First-principles data

| formula | symmetry | theory | remark | result | observed |
|---|---|---|---|---|---|
| SrMg<sub>2</sub>PAs | No. 156 | GGA-PBEsol | - | long-wavelength index of refraction (isotropic average) 2.906 | - |
| Eu<sub>2</sub>Au<sub>4</sub>ZnGaIn<sub>2</sub> | No. 21 | GGA-PBEsol | - | calculated energy band gap 0.00 eV | - |
| Cd5SSeTe3 | R3m | r2SCAN meta-GGA | without LO-TO splitting | top zone-centre optical mode 270 cm^-1 | - |
| rutile titanium(IV) oxide | No. 136 | MACE-MPA-0 (machine-learned potential) | - | V/N 10.7 Å³ per atom | volume = 10.41 Å³/atom (diffraction) |